DFT results

Ga<sub>6</sub>P<sub>2</sub>As<sub>3</sub>Sb (Cm, no. 8) by r2SCAN+D3(BJ) (remark: doubtful: it includes the strain energy of another functional's geometry) → formation energy from the elements -0.40 eV per atom
HfSSe (P-6m2) by vdW-DF-cx (remark: doubtful: it includes the strain energy of another functional's geometry) → formation energy from the elements -1.33 eV per atom
Mo<sub>3</sub>SnS<sub>8</sub>, sheet by PET-MAD-S 1.6 (machine-learned potential) (remark: doubtful: it includes the strain energy of another functional's geometry) → formation energy from the elements -0.61 eV per atom
HgSnS2 (P-6m2) by rev-vdW-DF2 → formation energy from the elements -0.15 eV per atom
CaHfAsBr (Pmm2) by GGA-PBE (remark: doubtful: it includes the strain energy of another functional's geometry) → formation energy from the elements -0.69 eV per atom
Al2AsP (P3m1) by GGA-PBE → formation energy from the elements -0.55 eV per atom
hexagonal NiSe (P63/mmc) by MACE-MPA-0 (machine-learned potential) → formation energy from the elements -0.24 eV per atom; vs measured: NiSe (phase not stated): formation enthalpy -14.1 kcal/mol (298 K)
TiPt<sub>3</sub>Si<sub>4</sub> (Pm, no. 6) by GGA-PBEsol → formation energy from the elements -0.68 eV per atom
Hf3TaNb2C6 (P-3m1) by GGA-PBE → formation energy from the elements -0.84 eV per atom
KV<sub>4</sub>Mn<sub>3</sub>O<sub>12</sub> (P1, no. 1) by PBE+U → formation energy from the elements -2.30 eV per atom
Cd<sub>2</sub>SSe (R-3m, no. 166) by LDA → formation energy from the elements -0.57 eV per atom
Si<sub>3</sub>CO<sub>8</sub> (Cmmm, no. 65) by SevenNet-l3i5 (machine-learned potential) (remark: doubtful: it relaxed to a cell whose proportions differ from the given one's by over 8%) → formation energy from the elements -1.70 eV per atom
ScTaO<sub>4</sub> (scandium orthotantalate) (Pc, no. 7) by r²SCAN → formation energy from the elements -3.48 eV per atom
Hf<sub>2</sub>ZrTiN<sub>4</sub> (Pmm2, no. 25) by r²SCAN (remark: doubtful: it includes the strain energy of another functional's geometry) → formation energy from the elements -1.97 eV per atom
Sb<sub>4</sub>PI (P4mm, no. 99) by MACE-MPA-0 (machine-learned potential) (remark: doubtful: it includes the strain energy of another functional's geometry) → formation energy from the elements 0.14 eV per atom
LiBrF (I4/mmm, no. 139) by GGA-PBEsol → formation energy from the elements -1.75 eV per atom
Y6ScInN8 (C2/m) by r²SCAN → formation energy from the elements -1.77 eV per atom
Sc<sub>5</sub>Pb<sub>3</sub> (P6<sub>3</sub>/mcm, no. 193) by PET-OMat-S (machine-learned potential) → formation energy from the elements -0.47 eV per atom; vs measured: formation enthalpy -0.6353 eV/atom (high-temperature direct synthesis calorimetry)
GeWSe<sub>4</sub> (P2/m, no. 10) by LDA → formation energy from the elements -0.24 eV per atom
cubic barium lead oxide by GGA-PBEsol → formation energy from the elements -1.71 eV per atom
Pb<sub>2</sub>HfTiO<sub>6</sub> (P4/mmm, no. 123) by GGA-PBEsol → formation energy from the elements -2.48 eV per atom
PbMg<sub>2</sub>SeTe<sub>2</sub> (Cm, no. 8) by SevenNet-0 (machine-learned potential) → formation energy from the elements -0.77 eV per atom
SnSi<sub>7</sub>C<sub>5</sub>Ge<sub>3</sub> (Pm, no. 6) by GGA-PBEsol → formation energy from the elements 0.39 eV per atom
Sn<sub>4</sub>S<sub>5</sub>Se<sub>3</sub> (R3m, no. 160) by PET-OMAD-S (machine-learned potential) → formation energy from the elements -0.40 eV per atom
Ag<sub>2</sub>S (disilver sulfide) (Cmce, no. 64) by GGA-PBEsol → formation energy from the elements 0.02 eV per atom; vs measured: Ag2S (P21/c): formation enthalpy -7.6 kcal/mol (298 K)
RbCuTiN<sub>2</sub> (P-4m2, no. 115) by GGA-PBEsol → formation energy from the elements -0.64 eV per atom
SnZnS<sub>2</sub> (R3m, no. 160) by rev-vdW-DF2 → formation energy from the elements -0.56 eV per atom
PtRuGeSi (Pmc2<sub>1</sub>, no. 26) by GGA-PBEsol → formation energy from the elements -0.56 eV per atom
Ti2Pt3Se10 (P-3m1) by PET-OMat-S (machine-learned potential) (remark: doubtful: it includes the strain energy of another functional's geometry) → formation energy from the elements -0.65 eV per atom
Zr<sub>2</sub>Rh (I4/mcm, no. 140) by revTPSS → formation energy from the elements -0.54 eV per atom
A15 Mo<sub>3</sub>Pt (Pm-3n, no. 223) by LDA → formation energy from the elements -0.14 eV per atom
Pt<sub>6</sub>GeSi<sub>2</sub> (P-62m, no. 189) by SCAN (remark: doubtful: it includes the strain energy of another functional's geometry) → formation energy from the elements -0.59 eV per atom